First-principles data

rock-salt VC, under biaxial strain of -0.8% in the (001) plane | PBEsol (remark: without LO-TO splitting) | top zone-centre optical mode: 594 1/cm
orthorhombic SiS2, under biaxial strain of +1.6% in the (001) plane | r²SCAN+D4 (remark: without LO-TO splitting) | top zone-centre optical mode: 626 1/cm [expt.: unstrained SiS2 (bulk chain structure of edge-sharing tetrahedra, Ibam): highest zone-centre phonon 630 cm⁻¹ (Raman)]
W2V5N7 (P-6m2, no. 187) | PET-OMat-S (machine-learned potential) (remark: without LO-TO splitting) | top zone-centre optical mode: 638 1/cm
rock-salt TiN (Fm-3m), -3% biaxial strain in the (001) plane | MEAM (force field) (remark: without LO-TO splitting) | top zone-centre optical mode: 555 1/cm
CdCl2 (R-3m), +1.5% biaxial strain in the (0001) plane | PET-OMat-S+D3(BJ) (machine-learned potential) (remark: without LO-TO splitting) | top zone-centre optical mode: 219 1/cm
Y2Ti2O5S2 (I4/mmm, no. 139), at 8 GPa | PBEsol (remark: without LO-TO splitting) | top zone-centre optical mode: 931 1/cm
NaBeSb (P63/mmc), -2.4% biaxial strain in the (0001) plane, other dimensions held | PBEsol (remark: without LO-TO splitting) | top zone-centre optical mode: 589 1/cm
MnFe3 (R-3m, no. 166) | MEAM (force field) (remark: without LO-TO splitting) | top zone-centre optical mode: 277 1/cm
Sb2SSeTe (R3m), -0.75% biaxial strain in the (0001) plane | PET-MAD-S 1.6+D3(BJ) (machine-learned potential) (remark: without LO-TO splitting) | top zone-centre optical mode: 213 1/cm
HfSi5N8 (R-3m) | PBE (remark: without LO-TO splitting) | top zone-centre optical mode: 922 1/cm
CdHgSTe (P3m1), +2% biaxial strain in the (0001) plane, other dimensions held | PW91 (remark: without LO-TO splitting) | top zone-centre optical mode: 241 1/cm
Ir4GeSi3 (R3, no. 146) | MACE-MPA-0 (machine-learned potential) (remark: without LO-TO splitting) | top zone-centre optical mode: 320 1/cm
PbHgAsBr (R3m, no. 160) | PET-OMAD-S (machine-learned potential) (remark: without LO-TO splitting) | top zone-centre optical mode: 233 1/cm
AlBNAs (P-6m2, no. 187) | LDA (remark: without LO-TO splitting) | top zone-centre optical mode: 959 1/cm
KBiSn2O6 (Fm-3m, no. 225) | PBE (remark: without LO-TO splitting) | top zone-centre optical mode: 788 1/cm
SrCaTi2O6 (I-42m), -3.6% biaxial strain in the (001) plane | PBEsol (remark: without LO-TO splitting) | top zone-centre optical mode: 859 1/cm
alpha′-CoFe, under biaxial strain of +2% in the (001) plane | PBE (remark: without LO-TO splitting) | top zone-centre optical mode: 233 1/cm
SnSi3C2Ge2 (P3m1, no. 156) | PET-OMat-S (machine-learned potential) (remark: without LO-TO splitting) | top zone-centre optical mode: 705 1/cm
Cd2SSe (P3m1, no. 156), under biaxial strain of +0.75% in the (0001) plane | Stillinger-Weber (force field) (remark: without LO-TO splitting) | top zone-centre optical mode: 360 1/cm
InGa3Sb4 (P-43m) | PET-OMAD-S (machine-learned potential) (remark: without LO-TO splitting) | top zone-centre optical mode: 207 1/cm
Ni2Zn2SbAs (P4mm), -1.5% uniaxial strain along [001] | PBEsol (remark: without LO-TO splitting) | top zone-centre optical mode: 243 1/cm
CdI2-type HfS2, under biaxial strain of -1% in the (0001) plane | LDA (remark: without LO-TO splitting) | top zone-centre optical mode: 348 1/cm [expt.: unstrained HfS2 (1T, P-3m1): highest zone-centre phonon 340.2 cm⁻¹ (300 K, Raman scattering)]
Ni5Pd (P-3m1) | MACE-MPA-0 (machine-learned potential) (remark: without LO-TO splitting) | top zone-centre optical mode: 279 1/cm
MgGeO3 (P4mm, no. 99) | LDA (remark: without LO-TO splitting) | top zone-centre optical mode: 761 1/cm [expt.: MgGeO3 (R-3): highest zone-centre phonon 719 cm⁻¹ (powder, 293 K, Raman spectroscopy)]
hcp Mg (P6_3/mmc, no. 194), +3% (10-10) biaxial strain, out-of-plane dimension fixed | PET-OMAD-S (machine-learned potential) (remark: without LO-TO splitting) | top zone-centre optical mode: 219 1/cm [expt.: unstrained Mg (hcp, P63/mmc): highest zone-centre phonon 7.23 THz (290 K, Γ3+ mode, from force-constant fit to measured phonon data)]
WMoN2 (Pmm2, no. 25), under uniaxial strain of -0.75% in the [010] direction | PBEsol (remark: without LO-TO splitting) | top zone-centre optical mode: 582 1/cm
ScNbO4 (P-4m2, no. 115) | r²SCAN+D3(BJ)-ATM (remark: without LO-TO splitting) | top zone-centre optical mode: 670 1/cm
PbFe2SnO6 (Fm-3m) | PET-OMat-S (machine-learned potential) (remark: without LO-TO splitting) | top zone-centre optical mode: 531 1/cm
SnO (Pmn21), -1.2% biaxial strain in the (010) plane | rVV10 (remark: without LO-TO splitting) | top zone-centre optical mode: 461 1/cm
CoPtGeSi (Pmn2_1, no. 31) | SevenNet-0 (machine-learned potential) (remark: without LO-TO splitting) | top zone-centre optical mode: 371 1/cm
In4TeSSe2, sheet | PBEsol (remark: without LO-TO splitting) | top zone-centre optical mode: 266 1/cm
NiAs-type AlP (P63/mmc) | PBEsol (remark: without LO-TO splitting) | top zone-centre optical mode: 431 1/cm